## monoclinic NTaV2 [C2/m, #12]
DFT-LDA results
calculated VBM–CBM gap: 0.0 eV

## L12 Ni3Pt
HISS results
calculated VBM–CBM gap: 0.0 eV

## rhombohedral Mo2Ta5 [R-3m, #166], (0001) face, 19.5-Å-thick slab
HSE results
calculated VBM–CBM gap: 0.0 eV

## ScPdP [Pnma], (001) surface, 11.2 Å film
TASK results
calculated VBM–CBM gap: 0.0 eV

## CsRbPdS2 [Imm2], (100) surface, 11.0 Å film
HSE03 results
calculated VBM–CBM gap: 0.9 eV

## Sn2GeSe3 [P3m1], (11-20) surface, 4.1 Å film
HISS results
calculated VBM–CBM gap: 1.8 eV

## monoclinic PdSnTe4 [P21/c, #14]
HSE results
calculated VBM–CBM gap: 0.0 eV

## tetragonal CoCuTi2 [P4mm, #99], (110) face, 6.4-Å-thick slab
GGA-PBEsol results
calculated VBM–CBM gap: 0.0 eV

## tetragonal Pd5Pt4Zn4 [I4/m, #87]
HSE results
calculated VBM–CBM gap: 0.0 eV

## Ti7Nb3 [C2/m], (110) surface, 13.0 Å film
HSE results
calculated VBM–CBM gap: 0.0 eV
experiment: bulk Ti7Nb3 (phase not stated): band gap 0 eV (a metal, no gap)

## tetragonal HfSi3Ta4 [I4/mcm, #140], (101) face, 6.8-Å-thick slab
HSE results
calculated VBM–CBM gap: 0.0 eV

## hexagonal GeI2 [P63mc, #186], freestanding sheet, 4-layer stack
r2SCAN+rVV10 results
calculated VBM–CBM gap: 2.2 eV
experiment: bulk GeI2 (P-3m1): band gap 2.59 eV (optical measurement)

## tetragonal CuGa5Ti4 [P4/m, #83], (101) face, 13.1-Å-thick slab
GAM results
calculated VBM–CBM gap: 0.0 eV

## monoclinic Bi2Se2Te [Cm, #8]
DD-PBE0 results
calculated VBM–CBM gap: 0.4 eV
experiment: Bi2Se2Te (alloy, R-3m): band gap 0.25 eV (ARPES at 10-80 K)

## orthorhombic IrRh [Pmmn, #59]
PBEsol+DMFT results
calculated VBM–CBM gap: 0.0 eV

## hexagonal WO3 [P6/mmm]
r²SCAN results
calculated VBM–CBM gap: 0.9 eV
experiment: WO3 (P6/mmm): band gap 2.81 eV (nanostructure, UV-vis diffuse reflectance)

## anti-B-sesquioxide-type Mg3N2, (001) face, 10.6-Å-thick slab
GGA-PBEsol results
calculated VBM–CBM gap: 0.0 eV
experiment: bulk Mg3N2 (Ia-3): band gap 2.8 eV

## Al2Ge2Sr3, thin (010)-oriented layer, ~7 Å thick, outermost Al replaced by In
HSE results
calculated VBM–CBM gap: 0.0 eV

## monoclinic Mg3S2Se2Zn [Pm, #6]
evGW@r2SCAN results
calculated VBM–CBM gap: 4.6 eV

## tetragonal Rh5ScTi4 [P4/mmm, #123]
r2SCAN+SOC results
calculated VBM–CBM gap: 0.0 eV

## tetragonal Br4Cl2PdRb2 [I4/mmm, #139], (101) face, 11.8-Å-thick slab
sX-LDA results
calculated VBM–CBM gap: 1.3 eV

## orthorhombic InPRh2 [Pmmn, #59]
HISS results
calculated VBM–CBM gap: 0.0 eV

## hexagonal OSc2Zr [P63/mmc, #194], (10-10) face, 5.4-Å-thick slab
r2SCAN+D3(BJ) results
calculated VBM–CBM gap: 0.0 eV

## Fe2Co5Si [Pbam]
r²SCAN results
calculated VBM–CBM gap: 0.0 eV

## monoclinic LaNi4O10Y3 [Pm, #6]
HSE results
calculated VBM–CBM gap: 3.3 eV

## Ba2Rh [P-3m1], (11-20) surface, 11.1 Å film
GGA-PBEsol results
calculated VBM–CBM gap: 0.0 eV

## tetragonal Hg2SiTe4 [I-42m, #121]
GGA-PBEsol results
calculated VBM–CBM gap: 0.7 eV

## orthorhombic Al3Mn [Fmmm, #69]
r²SCAN results
calculated VBM–CBM gap: 0.0 eV
experiment: Al3Mn (phase not stated): band gap 0 eV (metallic, no gap)

## AuZnGe [F-43m], (110) surface, 4.3 Å film
r2SCAN+SOC results
calculated VBM–CBM gap: 0.0 eV

## ilmenite-type O3TiZn
HSE results
calculated VBM–CBM gap: 4.9 eV
experiment: band gap 3.1 eV

## rhombohedral Br3CaK [R-3, #148], (0001) face, 14.3-Å-thick slab
r²SCAN results
calculated VBM–CBM gap: 5.1 eV

## rhombohedral NNp2Sb [R-3m, #166]
HSE results
calculated VBM–CBM gap: 0.0 eV